Calculated properties

In the lab, GdBO3 (C2/c) shows a saturation moment per atom of 1.32 μB (powder, 2 K, magnetisation saturated in 9 T). Within r2SCAN meta-GGA, GdBO3 (space group P21/m) is found to have a magnetic moment of 0.00 μB per atom. Within r2SCAN+U, monoclinic Sr2CoSbO6 (space group C2/m, no. 12) is found to have a formation energy of -2.29 eV per atom. CuMnFeO4 (space group Imma) was studied in r2SCAN+U, where its formation energy equals -1.52 eV per atom. rhombohedral Lu4V3ReO14 (space group R-3m, no. 166) was studied in r2SCAN+U, where its calculated least direct gap equals 0.35 eV.